compound & space group & system & theory & remark & result & measured \\
\hline
AgSc₄AlSe₈ & P-42m, No. 111 & under uniaxial strain of -2.4% in the [100] direction & hybrid DFT (HSE06) & - & volume 29.3 Å³/atom & - \\
CaCu6As2 & P4/mmm & - & DFT (PBEsol) & - & density of states within about 0.2 eV of the Fermi level 0.313 states/eV per atom & - \\
CdPbCu4O6 & Pmm2 & - & SevenNet-0 (machine-learned potential) & without LO-TO splitting & top optical phonon 532 cm-1 & - \\
ordered Mg₀.₈Zn₀.₂S & R3m, No. 160 & under uniaxial strain of +1.5% in the [11-20] direction & SevenNet-l3i5 (machine-learned potential) & - & volume 22.7 Å³/atom & - \\
NiGeS₃ & P-31m, No. 162 & - & hybrid DFT (HSE06) & doubtful: it includes the strain energy of another functional's geometry & energy of formation -0.28 eV/atom & - \\
cubic potassium hexachlorostannate & - & under uniaxial strain of -2.25% in the [110] direction & DFT (PBEsol) & - & volume 26.8 Å³/atom & unstrained K2SnCl6 (Fm-3m): volume = 27.45 Å³/atom (diffraction) \\
W₂Re₃S₆Se₄ & Cm, No. 8 & under an applied pressure of 4 GPa & rev-vdW-DF2 & - & density of states within about 0.4 eV of the Fermi level 0.320 states/eV per atom & - \\
BeSiP2 & Amm2 & - & DFT (PBEsol) & - & lowest optical phonon at the zone centre (negative if imaginary) 121.8 cm⁻¹ & - \\